First-principles data

At the r2SCANh level, alpha-As2Te3 (space group C2/m) shows a calculated largest E_g near the Fermi energy of 0.697 eV and a calculated energy gap between occupied and unoccupied states of 0.697 eV. As measured, As2Te3 (C2/m) has a band gap of 1.0 eV (298 K).

According to HSE06 hybrid DFT, the (110) surface of Co4Cu (space group I4/m) (11.7 Å film) (remark: doubtful: it includes the strain energy of another functional's geometry) has a surface energy γ of 1.8 J/m^2.

According to r2SCAN+D3(BJ)-ATM, the (1 1 0) surface plane of N2NaTa (space group I-42d, No. 122) (film thickness 3.8 Å) has a calculated lowest direct bandgap of 1.636 eV.

According to DFT (PBEsol), B2Ta2W (space group P4/mbm, No. 127) has a minimum optical phonon frequency ω_min at the Γ point (imaginary modes negative) of 136.1 cm-1.

At the r2SCAN+D3(BJ) level, a Nb dopant on a Ti site (Nb_Ti) in L12 Pd3Ti (space group Pm-3m, No. 221) (1 in every 8 substituted) (remark: doubtful) shows a density of states within about 0.4 eV of the Fermi energy of 0.948 states/eV per atom.

According to SCAN+rVV10, a Cd dopant on an Al site (Cd_Al) in AlGa5P2Sb4 (space group P3m1, No. 156) (1 in every 4 substituted) (remark: doubtful) has a M_tot per cell of 0.922 μB.

According to OFR2, a Ti dopant on a Sc site (Ti_Sc) (site 3 of 3) in Pt4Sc5Sn (space group P4/mmm, No. 123) (1 in every 20 substituted) (remark: doubtful: it includes the strain energy of another functional's geometry) has a substitution energy E_sub of 1.0 eV.

At the r2SCAN+rVV10 level, the (010) surface of InGa2N2As (space group Imm2) (3.6 Å film) shows a density of states within about 0.2 eV of the Fermi energy of 0.163 states/eV per atom.

According to PBEsol+SOC, CuMoO4-III (space group P-1, No. 2) (remark: not the ground state) has a density of states within about 0.4 eV of the Fermi energy of 0.201 states/eV per atom, a largest on-site spin moment of 0.557 μB and a magnitude of the largest atomic orbital magnetic moment of 0.071 μB.

At the r2SCAN meta-GGA level, a neutral Sr monovacancy (V_Sr) in AuGa3Pd4Sr2 (space group P-4m2, No. 115) (30 atoms/cell) shows a density of states within about 0.4 eV of the Fermi energy of 0.394 states/eV per atom.

At the HSE06+D3(BJ) level, Te substituting for S (site 2 of 3) in Mo5S3Se7 (space group Cm) (16.7% Te) shows a calculated largest E_g near the Fermi energy of 1.394 eV and a calculated energy gap between occupied and unoccupied states of 1.394 eV.

According to GW (G₀W₀@r2SCAN), RuCd2C6N6 (space group P-31m) has a calculated largest E_g near the Fermi energy of 4.358 eV and a calculated energy gap between occupied and unoccupied states of 4.358 eV.

At the DFT-LDA level, neutral Te on the Cd site (Te_Cd) (site 1 of 4) in Cd6SSe2Te3 (space group Pmm2, No. 25) (24 atoms/cell) (remark: doubtful) shows a M_tot per cell of 0.193 μB and a largest on-site spin moment of 0.082 μB.

At the DFT (PBEsol) level, an Au dopant on a Co site (Au_Co) (site 2 of 3) in Al4Co5Ge (space group P4/mmm, No. 123) (1 in every 20 substituted) shows an a-axis length of 2.855 Å, a c-axis length of 14.24 Å, a doped-site bond distance d_avg, averaged over the 8 nearest neighbours of 2.578 Å and a relative change in mean atomic volume of 2.151 %.

At the PBEsol+D3 level, the (11-20) surface plane of CaMg2S3 (space group P-3m1, No. 164) (film thickness 9.4 Å) shows a calculated lowest direct bandgap of 1.855 eV.

At the r2SCAN meta-GGA level, a (001)-cut slab of CoTi2 (~10 Å thick ({100} of the parent cubic lattice)) shows a density of states within about 0.2 eV of the Fermi energy of 1.235 states/eV per atom, a spin polarisation near the Fermi level of 61.34 % and a largest on-site spin moment of 1.070 μB.

At the r2SCAN meta-GGA level, Co3Cu3Te8 (space group R-3m, No. 166) shows an a-axis length of 7.567 Å and a c-axis length of 19.00 Å.

At the r2SCAN meta-GGA level, the (1 0 0) surface plane of orthorhombic perovskite LaO3Y (film thickness 6.0 Å) shows a calculated energy gap of 3.5 eV.

At the r2SCAN+rVV10 level, a Hf dopant on a Ti site (Hf_Ti) (13-fold site) in CoRh3Ti4 (space group P4/mmm, No. 123) (1 in every 16 substituted) shows a density of states within about 0.4 eV of the Fermi energy of 0.952 states/eV per atom, a spin polarisation near the Fermi level of 12.32 % and a largest on-site spin moment of 1.472 μB.

At the r2SCAN meta-GGA level, the (1 0 0) surface plane of Au2Mg2Y (space group I4/mmm, No. 139) (film thickness 4.0 Å) shows a WF of 3.7 eV.

At the r2SCAN+D3(BJ) level, As substituting for Cd in rock-salt CdS (space group Fm-3m) (1 in 27) (remark: doubtful) shows a substitution energy E_sub of 1.9 eV.

At the HSE06 hybrid DFT level, HfInNTi (space group P-3m1, No. 164) shows a density of states within about 0.4 eV of the Fermi energy of 0.323 states/eV per atom.

According to N12, an Ag dopant on a Cd site (Ag_Cd) (site 2 of 2) in Cd2MgTe3 (space group Cc, No. 9) (1 in every 12 substituted) (remark: doubtful: it includes the strain energy of another functional's geometry) has a substitution energy E_sub of 1.4 eV.

At the HSE06 hybrid DFT level, a Cd dopant on a Li site (Cd_Li) (3-fold site) in Li2O6TeTi (space group R3, No. 146) (1 in every 8 substituted) shows a calculated largest E_g near the Fermi energy of 3.691 eV and a calculated energy gap between occupied and unoccupied states of 0.000 eV. As measured, undoped Li2O6TeTi (Pnn2) has a band gap of 3.67 eV.

At the r2SCAN meta-GGA level, Re substituting for Ru in Na4RuH6 (space group R-3c) (1 in 4) shows an a-axis length of 9.074 Å, a c-axis length of 11.34 Å, a doped-site bond distance d_avg, averaged over the 6 nearest neighbours of 1.796 Å and a relative change in mean atomic volume of 1.362 %.

According to optB86b-vdW, NiP2Y (space group I-4m2, No. 119) has a density of states within about 0.4 eV of the Fermi energy of 0.340 states/eV per atom.

According to rev-vdW-DF2, a Ga dopant on an Al site (Ga_Al) in Al3CoSc3Sn2 (space group P31m, No. 157) (1 in every 9 substituted) (remark: doubtful: it includes the strain energy of another functional's geometry) has a substitution energy E_sub of 0.1 eV.

According to DFT-LDA, a P dopant on an O site (P_O) in a sheet of Cl4MoOTl (1 in every 4 substituted) has an ionisation energy of 6.1 eV.

At the MACE-MPA-0 (machine-learned potential) level, a neutral Cd self-interstitial (Cd_i) in Cd5STe5Zn (space group Pmm2, No. 25) (24-atom supercell, elemental reference states) shows an E_f of 1.3 eV.

According to DFT-LDA, the (1 0 0) surface plane of Cu5Ni (space group C2/m, No. 12) (film thickness 11.3 Å) has a density of states within about 0.2 eV of the Fermi energy of 0.467 states/eV per atom.

According to r2SCAN meta-GGA, the (11-20) surface plane of C2HfTi2 (space group R-3m, No. 166) (film thickness 6.3 Å) has a surface energy γ of 3.0 J/m^2.

According to r2SCAN meta-GGA, neutral N on the C site (N_C) (site 2 of 2) in C2N3Ta4W (space group Cm, No. 8) (30-atom supercell, elemental reference states) has an E_f of -1.9 eV.